Calculated properties

Measurements on CeO2 (Fm-3m) find a volume of 13.18 Å³/atom (298 K, diffraction). According to GGA-PBE, ceria (CeO₂) has a volume of 13.6 Å³/atom. In experiments on BiFeO3 (R3c), a = 5.571, c = 13.868 Å (rhombohedrally distorted perovskite, single crystal, 300 K, hexagonal setting, single-crystal X-ray diffraction). At the PBE+U level, rhombohedral BiFeO₃ in R3c shows a lattice constant a of 5.636 Å and a lattice constant c of 14.127 Å. According to GGA-PBEsol, scheelite-type CaMoO₄ (remark: the highest polar mode's) has a TO phonon at Γ of 788 cm⁻¹. Experimentally, SiI4 (Pa-3) has a formation enthalpy of -189.5 kJ/mol (298 K). According to BLYP, SiI₄ in Pa3̄ (remark: it relaxed far from the starting structure) has an energy of formation of -0.42 eV/atom. According to r2SCAN+D3, NaAsSe₂ in Pbca has an energy of formation of -0.65 eV/atom. When AgBiP2Se6 (R-3) is measured, the volume is 25.30 Å³/atom (293 K, diffraction). According to vdW-DF2, AgBiP₂Se₆ in R3̄ has a volume of 29.2 Å³/atom. When IrSn2 (Fm-3m) is measured, the volume is 21.22 Å³/atom (diffraction). At the r2SCAN meta-GGA level, IrSn₂ in Fm3̄m shows a volume of 21.5 Å³/atom. Experiment gives ZrS3 (P21/m) a formation enthalpy of -619.8 kJ/mol (powder, assessed value from Chemical Thermodynamics of Zirconium). At the HSE06 hybrid DFT level, ZrS₃ in P2₁/m shows an energy of formation of -1.38 eV/atom. In the lab, CaCO3 (R-3c) shows a shear modulus of 32 GPa (calcite, 298 K, polycrystalline average), a Young's modulus of 88.3 GPa (polycrystal, compacted powder, extrapolated to zero porosity, four-point beam bending), a Poisson's ratio of 0.32 (calcite), a C12 of 54.2 GPa (calcite, single crystal), a C13 of 54.64 GPa (calcite, single crystal, 300 K) and a C33 of 84 GPa (calcite). According to r2SCAN meta-GGA, calcite (CaCO₃) has an isotropic shear modulus of 33.7 GPa, an isotropic Young's modulus of 89.1 GPa, an isotropic Poisson's ratio of 0.322, an elastic constant C12 of 65.6 GPa, an elastic constant C13 of 60.6 GPa and an elastic constant C33 of 89.7 GPa. According to GGA-PBE, Ru₂TiSi in Fm3̄m has a volume of 13.5 Å³/atom. When MoF5 (C2/m) is measured, the formation enthalpy is -1387 kJ/mol (alkaline hydrolysis calorimetry). At the PBE+U level, MoF₅ in C2/m (remark: it relaxed far from the starting structure) shows an energy of formation of -2.76 eV/atom. Experimentally, NbO2 (I41/a) has a volume of 11.72 Å³/atom (diffraction). At the BEEF-vdW level, alpha-NbO₂ shows a volume of 12.1 Å³/atom.